First-principles data

compound, space group, case, functional, result, measured
PbTe, P63/mmc, -, GGA-PBEsol, hole eff. mass (directional harmonic avg.) 0.181 m₀, "PbTe (halite, Fm-3m): hole mass = 0.14 m_e (density-of-states)"
Ge, P43212, -, GFN1-xTB (tight binding), volume per atom 22.4 Å^3/atom, volume = 20.45 Å³/atom (diffraction)
Pb2Si, Imm2, -0.75% uniaxial strain along [100], DFT-LDA, D(E) averaged from about 0.2 eV below to about 0.2 eV above EF 0.202 states/eV per atom; ΔE vs. the undeformed cell 0.261 meV atom⁻¹; stress along the uniaxial loading direction (positive for tension) -0.256 GPa, -
CdI2, -, sheet, vdW-DF-cx, mean in-plane stiffness (2D Young's modulus) 27.16 N/m, -